DFT results

Y8P4TeSe3 in Imm2, No. 44; PET-MAD-S 1.6 (machine-learned potential); atomic volume 24.5 Å³ per atom
Co3Ni4Cu in P4mm, No. 99; r²SCAN; DOS within ~0.4 eV of EF 0.918 states/eV per atom; spin polarisation near the Fermi level -68.46 %; highest spin moment of any atom 1.978 μB
AgZnBi in C2/m, No. 12, Sb_Zn, 1 in 8; GGA-PBEsol; DOS within ~0.4 eV of EF 0.300 states/eV per atom
Rh2Pt7 in P-31m, No. 162, Ni_Pt (next to 6 Pt and 6 Rh), 1 in 21; PET-OMat-S (machine-learned potential); ΔE_sub -0.03 eV
Ba3SiS3O2 in Cmm2, No. 35; HSE; mass per unit volume 4.086 g/cm3; mean nearest-neighbour distance 2.304 Å; unit-cell edge length a 8.327 Å; b-axis lattice constant 9.229 Å; unit cell dimension c 6.010 Å; average nearest-neighbor distance for oxygen atoms 1.625 Å
Cu2AsCl (11-20) in P3m1, No. 156, 6.6 Å film; GGA-PBEsol; E_surf 0.09 J m⁻²
La2Pt6Zn, film, in (0001) orientation,, about 12 Å thick (on the ordered crystal's own axes), with Pd for the outermost Pt; GGA-PBEsol; mean nearest-neighbour distance 2.616 Å; vertical height h between the lowest and highest atoms 9.800 Å; dNN between a substituted site and the rest of the film 2.500 Å
BaPdZnSb2 in Cmme, No. 67; HSE; DOS within ~0.4 eV of EF 0.224 states/eV per atom
Ta3W3C2N4 in P3m1, No. 156; MVS; DOS within ~0.4 eV of EF 0.173 states/eV per atom
ZrPd12Bi3 in P4/mmm, neutral Bi vacancy (site 2 of 2), 32-atom cell; r²SCAN; DOS within ~0.4 eV of EF 0.460 states/eV per atom
L12 Fe3Ge; TM; DOS within ~0.4 eV of EF 0.734 states/eV per atom; spin polarisation near the Fermi level -35.83 %; highest spin moment of any atom 2.188 μB [lab value: ordered moment 2.2 μB (for Fe, by magnetisation measurements)]
Y3ZnGa3Ge2 in P-62m, No. 189; r²SCAN; unit-cell edge length a 7.104 Å; unit cell dimension c 4.114 Å; mass per unit volume 6.340 g/cm3; mean nearest-neighbour distance 2.746 Å; shortest interatomic contact 2.691 Å
Sc2SbTe (110) in P4/mmm, No. 123, 14.5 Å film; sX-LDA (remark: doubtful: it includes the strain energy of another functional's geometry); E_surf 0.62 J m⁻²
La2Cu3MnGe4 in P-4m2, No. 115, Va_La^{0}, 30-atom cell; GGA-PBEsol; DOS within ~0.4 eV of EF 0.459 states/eV per atom; spin polarisation near the Fermi level 4.19 %; M_tot per cell 10.16 μB; highest spin moment of any atom 3.271 μB
Y2Ag2ZrTiS8 in C2/m, No. 12; r²SCAN; energy at which optical absorption first reaches 10 per micrometre 1.807 eV; optical reflectance for 589 nm light 34.80 %; index of refraction n for 589 nm light 3.567; optical constant k at λ = 589 nm 1.013; index of refraction n for 193 nm light 2.168; optical constant k at λ = 193 nm 1.465
SrLa4Te5 in I4/mmm, No. 139, Sr_i^{0}, 30-atom cell; GGA-PBEsol; DOS within ~0.4 eV of EF 0.642 states/eV per atom